Task: estimate the DFT (PBEsol) result for the point defect Sb_Pd in CsCl-type AlPd (1 in 16) (remark: doubtful).
Answer: substitution energy 3.40 eV

Q: What does DFT (PBEsol) give for a (11-20)-oriented surface of CoFe2Ni3 [P-3m1] (3.7 Å film)?
A: The surface energy is 2.68 J/m².

Q: What does DFT (PBEsol) give for Cr2Nb4PdRu [Pm]?
A: The density of states within about 0.4 eV of the Fermi level is 0.979 states/eV per atom, the spin polarisation near the Fermi level is 4.70 %, the largest spin moment on one atom is 1.176 μB and the energy of mixing from Cr6RuPd and Nb6RuPd in the Pm-3 structure is 48.47 meV/atom.

Q: What does r2SCAN meta-GGA give for the (001) surface of ZrTaO4 [P21/c] (10.5 Å film)?
A: The mean distance to the nearest neighbour is 1.968 Å, the distance between the film's outermost nuclei is 9.361 Å and the shortest distance between two atoms is 1.866 Å.

Q: What does HSE06 hybrid DFT give for Pu4Sb3P [Pm-3m]?
A: The density of states within about 0.4 eV of the Fermi level is 0.416 states/eV per atom, the spin polarisation near the Fermi level is 83.09 % and the largest spin moment on one atom is 5.014 μB.

Q: What does DFT (PBEsol) give for a neutral Ge vacancy (12-fold site) in Hf10Ge7 [P-31m] (34-atom cell)?
A: The density of states within about 0.4 eV of the Fermi level is 0.641 states/eV per atom.

Q: What does HSE06 hybrid DFT give for the point defect Sb_Te in Ag5O4PTe [P4/nmm] (1 in 4) (remark: doubtful: it includes the strain energy of another functional's geometry)?
A: The substitution energy is 1.12 eV.

Task: estimate the HSE03 result for Ti6FeIn2 [P-62m].
Answer: density of states within about 0.4 eV of the Fermi level 0.845 states/eV per atom

Q: What does MACE-MPA-0 (machine-learned potential) give for LuAlLa6O2 [Pmma]?
A: The volume is 26.5 Å³ per atom.

Q: What does r2SCAN+D3(BJ) give for the point defect Ta_W (site 2 of 2) in ordered WVS2.5Se1.5 [P3m1] (1 in 6)?
A: The density of states within about 0.4 eV of the Fermi level is 0.248 states/eV per atom, the spin polarisation near the Fermi level is -23.71 %, the net spin moment of the cell is 5.826 μB and the largest spin moment on one atom is 0.993 μB.

Q: What does PET-OMAD-S (machine-learned potential) give for the point defect Ga_Sn (site 1 of 3) in ordered Sn0.3Ge0.1Si0.6 [Cm] (1 in 9)?
A: The substitution energy is -0.20 eV.

In experiments on PdSe2 (Pbca), the volume is 21.20 Å³/atom (diffraction).
Q: What does PET-OMat-S (machine-learned potential) give for 1T-PdSe2 [P-3m1]?
A: The volume is 20.7 Å³ per atom.

Task: estimate the HSE06 hybrid DFT result for the point defect Ga_Si in IrPtSi4 [Fddd] (1 in 16).
Answer: substitution energy 0.02 eV

Q: What does DFT-LDA give for the point defect Na_Zr (7-fold site) in InPb3Zr5 [P63/mcm] (1 in 20) (remark: doubtful: it includes the strain energy of another functional's geometry)?
A: The substitution energy is 1.31 eV.

Task: estimate the WC result for the (110) surface of Ti4MoNi [P4/mmm] (4.4 Å film).
Answer: work function 3.76 eV

Task: estimate the DFT (PBEsol) result for P substituting for Bi in LaYBi2 [R-3m] (1 in 14).
Answer: substitution energy -0.81 eV

Q: What does r2SCAN meta-GGA give for the (11-20) surface of Mg2BiN [R-3m] (4.9 Å film)?
A: The work function is 3.84 eV.

Q: What does DFT (PBEsol) give for Sn substituting for Mg (site 1 of 2) in Ba5SrMg4 [P4/mmm] (1 in 16)?
A: The density of states within about 0.4 eV of the Fermi level is 1.073 states/eV per atom.

Q: What does LAK give for the neutral point defect Al_Co (6-fold site) in Al5Co2 [P63/mmc] (28-atom cell, Co-rich) (remark: doubtful: it includes the strain energy of another functional's geometry)?
A: The formation energy is 3.81 eV.

Task: estimate the DFT (PBEsol) result for a (010)-oriented surface of ordered Mg0.5Cd0.5S0.75Se0.25 [Cm] (10.3 Å film).
Answer: surface energy 0.46 J/m²

Q: What does r2SCAN meta-GGA give for an ultrathin sheet of ordered Hf0.6Zr0.4S0.4Se1.6?
A: The lattice constant a is 3.764 Å, the lattice constant b is 32.56 Å and the height between the outermost atoms is 3.307 Å.

Task: estimate the DFT (PBEsol) result for V substituting for U in K2UO4 [I4/mmm] (20% V).
Answer: lattice constant a 4.381 Å, lattice constant c 12.84 Å, mean distance from the doped site to its 6 nearest neighbours 2.142 Å and change in volume per atom 0.372 %

Task: estimate the HSE06+D3(BJ) result for an ultrathin sheet of Mo3Se7TeV [Cm] (1 layer) (remark: doubtful: it includes the strain energy of another functional's geometry).
Answer: formation energy -0.49 eV per atom

Task: estimate the MACE-MPA-0 (machine-learned potential) result for a neutral Al-on-Ga antisite in GaAl5 [P-3m1] (24-atom cell, Ga-rich).
Answer: formation energy 0.00 eV